DFT results

## two-layer pseudowollastonite (CaSiO₃), (001) in-plane biaxial strain of -1%
evGW0@r2SCAN results
theoretical smallest direct gap: 7.654 eV

## Cu2InScO4 [C2/m]
DFT (LDA) results
formation energy: -1.94 eV/atom

## Zn₃Hg₂Pb₂Te₇ [R3m, #160]
DFT (r2SCAN) results
remark: without LO-TO splitting
highest zone-center phonon frequency: 169 cm-1

## Ru₂PtTi [P4/mmm, #123]
LAK results
volume: 14.8 Å³/atom

## In₅P₂As₂Sb [Cm, #8]
DFT (r2SCAN) results
lattice constant a: 14.35 Å
lattice constant b: 4.326 Å
lattice constant c: 10.58 Å
density: 5.279 g/cm³
mean distance to the nearest neighbour: 2.604 Å
β of the conventional cell: 119.6 °

## Sc₄AsS₃ [I4/mmm, #139]
DFT (r2SCAN) results
lattice constant a: 5.284 Å
lattice constant c: 10.55 Å
density: 3.954 g/cm³
mean distance to the nearest neighbour: 2.635 Å
mean distance from Sc to its 6 nearest neighbours: 2.641 Å

## V₂CoO₆ [C2/m, #12]
optB86b-vdW results
net magnetic moment: 0.33 μB/atom
lab value: saturation moment per atom = 0.5 μB (powder, in a saturating field, 2 K, SQUID-VSM)

## AgSrI₂Br [C2, #5]
DFT (r2SCAN) results
density: 4.806 g/cm³
mean distance to the nearest neighbour: 2.847 Å
lattice constant a: 14.75 Å
lattice constant b: 11.03 Å
lattice constant c: 4.495 Å
β of the conventional cell: 90.23 °

## CaIn2PbBr6 [R3], -1.5% uniaxial strain along [0001]
DFT (r2SCAN) results
energy relative to the unstrained cell: 0.240 meV/atom
uniaxial stress, positive in tension: -0.146 GPa

## NiRhYLa [Amm2, #38]
DFT (r2SCAN) results
density of states within about 0.2 eV of the Fermi level: 0.606 states/eV per atom
mean Fermi velocity: 4.220 10⁵ m/s
Drude plasma energy (mean over directions): 4.018 eV
resistivity times mean free path, ρλ (mean over directions): 15.14 10⁻¹⁶ Ω m²

## α-cristobalite GeO2 [P41212], -1% biaxial strain in the (100) plane
MACE-MPA-0 (machine-learned potential) results
energy relative to the unstrained cell: 0.481 meV/atom
mean in-plane stress, positive in tension: -0.486 GPa

## InRu₂Zr [Cmmm, #65]
PBEsol+DMFT results
theoretical band gap: 0.00 eV